Simulation summary

Within MACE-MPA-0 (machine-learned potential), CoFe2Ni [P4/mmm] is found to have a cell volume per atom of 12 Å^3/atom.
Within DFT (PBEsol), a film, in (001) orientation, of Fe4Ni (around 7 angstroms thick, outermost iron swapped out for ruthenium) is found to have a workfunction of 4.7 eV.
Within r²SCAN+D3(BJ)-ATM, a neutral Be monovacancy (VBe) in B3 BeS (54-atom supercell) is found to have a net spin magnetisation per cell of 2 μ_B and a highest spin magnetic moment among all atomic sites of 0.199 μ_B.
Within PET-OMAD-S (machine-learned potential), Si5C4Ge [Cm] is found to have a compression modulus of 173 GPa.
The (010) surface of Mo2C [Pbcn] (9.0 Å film) was studied in DFT (PBEsol), where its DOS within ~0.2 eV of E_F equals 0.699 states/eV per atom.
Al4As3Sb [Amm2] was studied in DFT (PBEsol), where its enthalpy of formation equals -0.3 eV atom⁻¹.
Within DFT (PBEsol), columbite O2Ti(0 1 0) (11.0 Å thick film) is found to have a mean nearest-neighbour distance of 1.842 angstrom, a separation of the film's two opposite outermost atomic planes of 9.791 angstrom and a minimum atomic pair distance r_min of 1.797 angstrom.
A two-dimensional structure of AsCl2PSn2 [Pm] (1-layer) was studied in SCAN (remark: doubtful), where its CBM depth below vacuum equals 4.1 eV.
Within HSE06@PBE, a sheet of BiTeI [P3m1] (2 layers) (remark: doubtful) is found to have an ionization potential of 5.5 eV.
Within DFT (PBE), Mo2Nb2W(1 1 0) [C2/m] (8.5 Å thick film) is found to have a workfunction of 4.1 eV.
La3Sc(1 0 0) [Imm2] (5.4 Å thick film) was studied in PET-OMAD-S (machine-learned potential), where its γ_surf equals 0.8 J m⁻².
Within DFT (PBE), α-CdO4S(1 0 0) [Pmn2_1] (16.3 Å thick film) (remark: doubtful: it includes the strain energy of another functional's geometry) is found to have a γ_surf of 0.3 J m⁻².
Within DFT (PBE), AlO3Sc(0 0 1) [C2/m] (12.8 Å thick film) is found to have a γ_surf of 0.9 J m⁻².
Within DFT (PBEsol), Hg5S2Se2Te [Imm2] is found to have a compression modulus of 52 GPa.
Within r²SCAN+D3(BJ), La substituting for Ta in TaWS4 [P-6m2] (1 in 4) is found to have a substitutional energy of 2.0 eV.
Within DFT (PBEsol), a neutral Au monovacancy (VAu) in C15 Au2Na (24-atom supercell) is found to have a DOS within ~0.4 eV of E_F of 0.263 states/eV per atom.
In substituting for Ge in Ge2SiN4 [I-42d] (1 in 8) was studied in DFT (PBEsol), where its calculated widest DOS gap near the Fermi level E_F equals 2.100 eV and its calculated energy separation between the highest filled and lowest empty states equals 0.000 eV.
Within DFT (PBE), a film, in (100) orientation, of AlAu (ca. 13 Å thick) is found to have a lattice constant a of 3.380 angstrom, a cell parameter along the b axis of 6.471 angstrom, a mean nearest-neighbour distance of 2.607 angstrom and a distance between the outermost atomic planes of 11.33 angstrom.
Within r2SCAN meta-GGA, Y2Sc3InAl2N8 [Pm] is found to have a calculated E_g of 1.1 eV.
Within r²SCAN+rVV10, a two-dimensional structure of Ga5InTe6 [Cm] (1-layer) is found to have an ionization potential of 5.5 eV.
A Sb atom occupying a Mg lattice site (SbMg) in Cr2MgO4 [I4_1/amd] (site fraction 1/4) was studied in DFT (PBE) (remark: doubtful), where its net spin magnetisation per cell equals 0.102 μ_B and its highest spin magnetic moment among all atomic sites equals 3.129 μ_B.
Within MACE-MPA-0+D3(BJ) (machine-learned potential), Ga2In2Se3Te [P3m1] is found to have a Voigt–Reuss–Hill shear modulus of 15.67 GPa, an aggregate Young's modulus Y (VRH) of 39.92 GPa, an elastic stiffness c11 of 64.23 GPa, an elastic stiffness c12 of 22.00 GPa, an elastic stiffness c13 of 12.38 GPa and an elastic stiffness c33 of 48.10 GPa.
Within DFT (PBE), neutral As on the In site (AsIn) (next to 1 As and 3 Sb) in CuPt-ordered AsIn2Sb (28-atom supercell) (remark: doubtful) is found to have a net spin magnetisation per cell of 0.385 μ_B and a highest spin magnetic moment among all atomic sites of 0.076 μ_B.
Within DFT (PBE), a Si atom occupying a Ga lattice site (SiGa) in a sheet of GaSe (+2% in-plane biaxial strain, 1 in 18 substituted) (remark: doubtful) is found to have a net spin magnetisation per cell of 0.493 μ_B and a highest spin magnetic moment among all atomic sites of 0.025 μ_B.
Within r2SCAN meta-GGA, As3Mg2Sn2(11-20) [R3m] (4.1 Å thick film) (remark: doubtful: it includes the strain energy of another functional's geometry) is found to have a γ_surf of 0.4 J m⁻².
As measured, AsB (F-43m) has a volume of 13.63 Å³/atom (diffraction). AsB [P3m1] was studied in rev-vdW-DF2, where its cell volume per atom equals 18 Å^3/atom.
Within DFT (PBEsol), PbS2Sn(1 0 0) [C2/m] (20.6 Å thick film) is found to have a mean nearest-neighbour distance of 2.691 angstrom, a separation of the film's two opposite outermost atomic planes of 18.93 angstrom and a minimum atomic pair distance r_min of 2.621 angstrom.
Within SevenNet-l3i5 (machine-learned potential), a neutral N monovacancy (VN) (site 2 of 5) in Al3N8Sc5 [P-6m2] (relative to the pure elements, supercell of 48 atoms) is found to have a defect formation energy of 3.2 eV.
Within DFT (PBEsol), neutral Ga on the As site (GaAs) (next to 4 Ga) in AlAs2Ga2P [P3m1] (relative to the pure elements, supercell of 24 atoms) (remark: doubtful) is found to have a defect formation energy of 1.7 eV.
Within PBE+D3(BJ), the (001) surface of Na2CdSnS4 [I-42m] (9.9 Å film) is found to have a calculated E_g of 0.4 eV.
A sheet of Sb2SSeTe was studied in DFT (PBE) (remark: doubtful), where its ionization potential equals 5.3 eV.
A N atom occupying an O lattice site (NO) (4-fold site) in Na4O8SSe [F222] (site fraction 1/16) was studied in DFT-LDA (remark: doubtful: it includes the strain energy of another functional's geometry), where its substitutional energy equals 4.6 eV.